Calculated properties

We ran DFT (PBEsol) on Au2Hg2Sc2TeS5 (P1) (remark: without LO-TO splitting) and found that its ω_max(Γ) is 359 cm^-1.
When Pt2AuMg3 (P4/mmm) (at 3 GPa) is calculated with r2SCAN meta-GGA (remark: without LO-TO splitting), the ω_max(Γ) is 329 cm^-1.
When GaGeSbSe4 (R3m) is calculated with r2SCAN+rVV10 (remark: without LO-TO splitting), the ω_max(Γ) is 240 cm^-1.
When K2NiF4-type C2S (+4.5% shear strain between [001] and [100]) is calculated with HSE06 hybrid DFT (remark: without LO-TO splitting), the ω_max(Γ) is 741 cm^-1.
We ran PET-OMAD-S (machine-learned potential) on Mg4AlSn (P4/mmm) (remark: without LO-TO splitting) and found that its ω_max(Γ) is 267 cm^-1.
When Al5BN6 (P31m) is calculated with r2SCAN meta-GGA (remark: without LO-TO splitting), the ω_max(Γ) is 823 cm^-1.
When ScNiGe (P-62m) is calculated with SevenNet-0 (machine-learned potential) (remark: without LO-TO splitting), the ω_max(Γ) is 233 cm^-1.
We ran r2SCAN meta-GGA on In4As2PSb (I-4) (-1% biaxial strain in the (001) plane) (remark: without LO-TO splitting) and found that its ω_max(Γ) is 300 cm^-1.
We ran HSE06 hybrid DFT on MnPd3 (Pm-3m) (on the lattice of MnNi3) (remark: without LO-TO splitting) and found that its ω_max(Γ) is 370 cm^-1.
We ran r2SCAN meta-GGA on Al3GaSb2Bi2 (Fmm2) (remark: without LO-TO splitting) and found that its ω_max(Γ) is 319 cm^-1.
We ran r2SCAN meta-GGA on IrBiS (P213) (remark: without LO-TO splitting) and found that its ω_max(Γ) is 329 cm^-1. When it is measured, the highest zone-centre phonon is 328.8 cm⁻¹ (single crystal, 295 K, Raman).
We ran optPBE-vdW on Ca2AuPd (P4/mmm) (remark: without LO-TO splitting) and found that its ω_max(Γ) is 199 cm^-1.
When MnIn (Pm-3m) is calculated with r2SCAN meta-GGA (remark: not the ground state; without LO-TO splitting), the ω_max(Γ) is 173 cm^-1.
We ran N12 on NaGeP (R3m) (remark: without LO-TO splitting) and found that its ω_max(Γ) is 367 cm^-1.
When Nb2H (C2/m) is calculated with HSEsol (remark: without LO-TO splitting), the ω_max(Γ) is 1933 cm^-1.
When YSeF (yttrium fluoroselenide) (P63mc) is calculated with DFT (PBEsol) (remark: without LO-TO splitting), the ω_max(Γ) is 297 cm^-1.
When Ti4ZnInN2 (P-6m2) is calculated with DFT (PBEsol) (remark: without LO-TO splitting), the ω_max(Γ) is 614 cm^-1.
When rhombohedral bismuth (-1.6% biaxial strain in the (11-20) plane) is calculated with HSE06 hybrid DFT (remark: without LO-TO splitting), the ω_max(Γ) is 116 cm^-1. When unstrained Bi (rhombohedral, R-3m) is measured, the highest zone-centre phonon is 90 cm⁻¹ (single crystal, 300 K, Raman scattering).
We ran DFT (PBEsol) on BaSr3Cu4Sb4 (C2/m) (remark: without LO-TO splitting) and found that its ω_max(Γ) is 192 cm^-1.
We ran SevenNet-l3i5 (machine-learned potential) on Zn2SnSiBiAs3 (P1) (remark: without LO-TO splitting) and found that its ω_max(Γ) is 317 cm^-1.
We ran PET-OMat-S (machine-learned potential) on γ′-trinickel aluminide (Pm-3m) (+2% uniaxial strain along [001], other dimensions held) (remark: without LO-TO splitting) and found that its ω_max(Γ) is 321 cm^-1.
We ran HSE06 hybrid DFT on Nb2Sn (Cmmm) (on the lattice of Hf2Sn) (remark: without LO-TO splitting) and found that its ω_max(Γ) is 194 cm^-1.
We ran r2SCAN meta-GGA on SrCaAgBi (F-43m) (remark: without LO-TO splitting) and found that its ω_max(Γ) is 143 cm^-1.
We ran PET-OMat-S (machine-learned potential) on Rb3InI4 (Cmmm) (remark: without LO-TO splitting) and found that its ω_max(Γ) is 80 cm^-1.